DFT results

Calculations on Bi5SbTe6 (space group P3m1) with PBE+D3(BJ) yield a volume of 33 Å³/atom.
With MACE-MPA-0 (machine-learned potential), we obtain for Ga₄Al₂P₅Sb (space group No. 8) an energy of formation of -0.4 eV/atom.
With rev-vdW-DF2, we obtain for Ge₂VSbTe₅ (space group No. 156) (+1% uniaxial strain parallel to [11-20]) a density of states within about 0.2 eV of the Fermi level of 0.445 states/eV per atom, a spin polarisation near the Fermi level of 90.19 %, a largest spin moment on one atom of 2.110 μB, an energy relative to the unstrained cell of 0.486 meV/atom and a uniaxial stress, positive in tension of 0.588 GPa.
Calculations on gamma-Si₃N₄ (space group No. 227) with DFT-PBE yield a density of 3.946 g/cm³, a mean distance to the nearest neighbour of 1.816 Å, a lattice constant a of 7.787 Å and a shortest distance from Si to another atom of 1.786 Å. Experiment gives it a density of 4.03 g/cm³ (γ, spinel) and a = 7.738 Å (spinel-type high-pressure modification).
Calculations on Fe₃Co₂Pt (space group No. 123) ((001) plane strained biaxially by -0.75%) with MACE-MPA-0 (machine-learned potential) yield an energy relative to the unstrained cell of 0.222 meV/atom and a mean in-plane stress, positive in tension of -0.387 GPa.
Calculations on orthorhombic BaTiO₃ ((001) plane strained biaxially by -0.8%) with DFT-PBEsol yield a volume of 13 Å³/atom. In experiments on unstrained BaTiO3 (Amm2), the volume is 12.87 Å³/atom (diffraction).
With DFT-PBEsol, we obtain for Ga₂PAs (space group No. 115) (in the unit cell of In₂PAs) a bulk modulus of 25 GPa.
Calculations on Ba₂NdIn (space group No. 225) (in the unit cell of Sr₂NdIn) with DFT-PBE yield a net moment of 1.1 μB/atom.
With r²SCAN+D4, we obtain for tetragonal LiH₂N ((110) plane strained biaxially by -4.5%) a mean electron mass of 0.56 m_e.
Calculations on SnSiO₄ (space group No. 51) with MACE-MPA-0 (machine-learned potential) yield an energy of formation of -2.1 eV/atom.
With DFT-PBEsol, we obtain for B2 MgDy a net moment of 2.4 μB/atom.
With MACE-MPA-0 (machine-learned potential), we obtain for Ru2IrCo (space group P3m1) a bulk modulus of 310 GPa.
With DFT-PBEsol, we obtain for SrBiO2I (space group Cmcm) (-1% biaxial strain in the (010) plane) a static permittivity of 13.
With PET-MAD-S 1.6 (machine-learned potential), we obtain for zinc-blende SiGe ((001) plane strained biaxially by +0.75%) an energy relative to the unstrained cell of 1.025 meV/atom and a mean in-plane stress, positive in tension of 0.980 GPa.
With PET-OMAD-S (machine-learned potential), we obtain for IrRuGe2 (space group Pmc21) a bulk modulus of 196 GPa.
With AM05, we obtain for GeSi₂ (space group No. 44) (pressurized to 2 GPa) a volume of 21 Å³/atom.